DFT results

According to r²SCAN, Co3NiCu2 (P4mm) has a computed energy band gap of 0.00 eV.

At the r2SCAN-L level, post-perovskite Fe2O3 (Cmcm) (+2.4% biaxial strain in the (010) plane) shows a near-Fermi-level density of states (DOS, window half-width ≈ 0.2 eV) of 0.706 states/eV per atom, a spin polarisation near the Fermi level of 5.69 % and a max. atomic spin moment m$_s$ of 3.913 μ_B. Measurements on unstrained Fe2O3 (α, corundum, R-3c) find an ordered moment of 5 μB (for Fe, approximate, neutron diffraction).

According to GGA-PBEsol, L10 AuCu (P4/mmm) (-4.5% biaxial strain in the (100) plane, other dimensions held) has a near-Fermi-level density of states (DOS, window half-width ≈ 0.2 eV) of 0.265 states/eV per atom, a mean magnitude of the group velocity on the Fermi surface of 11.51 10⁵ m/s, a ΔE vs. the undeformed cell of 82.91 meV atom⁻¹ and a mean in-plane stress σ$_∥$ (positive = tensile) of -21.74 GPa.

According to MEAM (force field), Cr$_3$Ni (Pm$\bar{3}$n, no. 223) ((001) plane strained biaxially by +0.5%) has an atomic volume of 12.2 A^3/atom.

According to r²SCAN, Sr$_2$Cu$_2$Al (R$\bar{3}$m, no. 166) ((0001) plane strained biaxially by +2.4%) has an ε$_⊥$ (normal to the (0001) plane) of -0.062 %.

At the r²SCAN level, GaAl$_6$NAs$_6$ (Cm, no. 8) (uniaxial [100] strain of -1.2%) shows an atomic volume of 20.5 A^3/atom.

At the DD-r2SCANH level, C$_7$H$_{10}$O$_5$ (P2$_1$, no. 4) (P = 3 GPa) shows a computed energy band gap of 8.64 eV.

According to GGA-PBEsol, Sc$_2$Ir (I4/mcm, no. 140) has an atomic volume of 19.6 A^3/atom.

According to mBJ, monoclinic InTaO$_4$ ((010) plane strained biaxially by +1%) has an effective mass of electrons of 1.22 m₀.

According to SCAN+rVV10, CaIrO3-type MgSiO$_3$ ((001) plane strained biaxially by -3%) has a median energy of optical excitations of 15.03 eV.

According to GGA-PBEsol, Ba$_2$RhPdSn$_4$ (Amm2, no. 38) ((100) plane strained biaxially by -3%) has an atomic volume of 25.6 A^3/atom.

At the GGA-PBEsol level, TiTe$_5$ (Cmmm, no. 65) (remark: doubtful) shows a near-Fermi-level density of states (DOS, window half-width ≈ 0.2 eV) of 0.723 states/eV per atom.

At the CHGNet 0.3.0 (machine-learned potential) level, MnFe2Si (Fm-3m) (+2% biaxial strain in the (001) plane) shows a ΔE vs. the undeformed cell of 1.848 meV atom⁻¹ and a mean in-plane stress σ$_∥$ (positive = tensile) of 1.539 GPa.

According to MACE-MPA-0 (machine-learned potential), Zn$_2$CrO$_4$ (C2/c, no. 15) has a Voigt–Reuss–Hill shear modulus of 15.08 GPa, a modulus of elasticity (Hill average) of 41.25 GPa, a ν$_{VRH}$ of 0.367, a longitudinal sound speed in the polycrystalline material of 4.277 km/s, a S-wave velocity of the polycrystalline material of 1.957 km/s and a Debye temperature from elastic constants of 267.1 K.

According to rVV10, C$_2$N$_2$O$_6$S$_2$ (C2/c, no. 15) (P = 3 GPa) has an effective mass of electrons of 2.51 m₀.

According to rev-vdW-DF2, SnMoSe3Te (Pm) has a near-Fermi-level density of states (DOS, window half-width ≈ 0.2 eV) of 0.550 states/eV per atom.

At the r²SCAN level, Cd$_2$MgSSe$_2$ (P$\bar{3}$m1, no. 164) shows a lowest photon energy hν with α ≥ 10 μm⁻¹ of 2.991 eV, a reflectance R at λ = 589 nm of 25.77 %, an index of refraction at 589 nm of 3.061, an imaginary refractive index (589 nm) of 0.040, an index of refraction at 193 nm of 1.856 and an imaginary refractive index (193 nm) of 1.851.

According to HSEsol, BaPbTi$_2$O$_6$ (Cm, no. 8) has a computed energy band gap of 3.52 eV.

According to LDA, URhIn (P$\bar{6}$2m, no. 189) (remark: doubtful: it includes the strain energy of another functional's geometry) has a formation energy per atom of -0.17 eV atom⁻¹.

At the PET-OMAD-S (machine-learned potential) level, Ga2Al4N3As3 (P3m1) (+0.8% uniaxial strain along [1-100]) shows a ΔE vs. the undeformed cell of 0.256 meV atom⁻¹ and an applied uniaxial stress (σ > 0 for tension) of 0.608 GPa.

At the r²SCAN level, Ti$_2$Fe$_2$Ir$_2$SnAl (P$\bar{4}$m2, no. 115) shows a near-Fermi-level density of states (DOS, window half-width ≈ 0.2 eV) of 0.353 states/eV per atom, a spin polarisation near the Fermi level of 81.15 % and a max. atomic spin moment m$_s$ of 1.026 μ_B.

At the LDA level, TiNb$_4$Mo$_5$ (P4/mmm, no. 123) (remark: doubtful) shows a near-Fermi-level density of states (DOS, window half-width ≈ 0.2 eV) of 0.851 states/eV per atom.

According to r2SCAN+D3(BJ), AsS$_2$ (P2$_1$, no. 4) has an atomic volume of 22.6 A^3/atom.

At the HSE06 level, Fr9Bi2Sb (Immm) (-1.5% biaxial strain in the (010) plane) shows a lattice parameter along the a axis of 6.663 angstrom, a cell length b of 9.819 angstrom, a lattice parameter c of 20.00 angstrom, a density of 6.464 g/cm3, an average nearest-neighbour interatomic distance of 4.104 angstrom and a minimum first-shell coordination distance d$_{min}$ of Fr of 4.075 angstrom.

According to r²SCAN, Pu$_4$YCo$_3$ (I4/mcm, no. 140) (remark: doubtful) has an elastic stiffness constant C$_{13}$ of 29.88 GPa, an elastic stiffness constant C$_{33}$ of 95.66 GPa, an elastic stiffness constant C$_{44}$ of 15.38 GPa, a max. atomic spin moment m$_s$ of 4.899 μ_B, a ν$_{VRH}$ of 0.378 and a longitudinal sound speed in the polycrystalline material of 2.575 km/s.

According to r2SCAN-L, cubic TiS2 (Fd-3m) (+1% biaxial strain in the (110) plane) has an atomic volume of 19.8 A^3/atom. Experimentally, unstrained TiS2 (C2/m) has a volume of 39.12 Å³/atom (diffraction).

According to r2SCAN+D3(BJ), hexagonal W$_2$N$_3$ (uniaxial [0001] strain of +1.2%) has a near-Fermi-level density of states (DOS, window half-width ≈ 0.2 eV) of 0.355 states/eV per atom, a ΔE vs. the undeformed cell of 0.474 meV atom⁻¹ and an applied uniaxial stress (σ > 0 for tension) of 1.053 GPa.

At the GGA-PBEsol level, CdCN$_2$ (R$\bar{3}$m, no. 166) ((0001) plane strained biaxially by -1.6%) shows a ΔE vs. the undeformed cell of 3.006 meV atom⁻¹ and a mean in-plane stress σ$_∥$ (positive = tensile) of -2.186 GPa.

At the vdW-DF level, L12 PtCu$_3$ ((110) plane strained biaxially by +1%) shows a near-Fermi-level density of states (DOS, window half-width ≈ 0.2 eV) of 0.390 states/eV per atom.

According to HSE06, ordered Ge$_{0.75}$Si$_{0.25}$ (P2$_1$/m, no. 11) has a computed energy band gap of 0.58 eV.

According to GAM, CsCl-type PdIn ((110) plane strained biaxially by +2.4%) has a near-Fermi-level density of states (DOS, window half-width ≈ 0.2 eV) of 0.355 states/eV per atom, a mean magnitude of the group velocity on the Fermi surface of 10.02 10⁵ m/s, a ΔE vs. the undeformed cell of 12.01 meV atom⁻¹ and a mean in-plane stress σ$_∥$ (positive = tensile) of 4.464 GPa.

At the GGA-PBEsol level, CoPdGeSi$_3$ (R3m, no. 160) shows a near-Fermi-level density of states (DOS, window half-width ≈ 0.2 eV) of 0.215 states/eV per atom, a Voigt–Reuss–Hill shear modulus of 40.94 GPa, a modulus of elasticity (Hill average) of 112.6 GPa, an elastic stiffness constant C$_{11}$ of 217.7 GPa, an elastic stiffness constant C$_{12}$ of 106.7 GPa and an elastic stiffness constant C$_{13}$ of 132.8 GPa.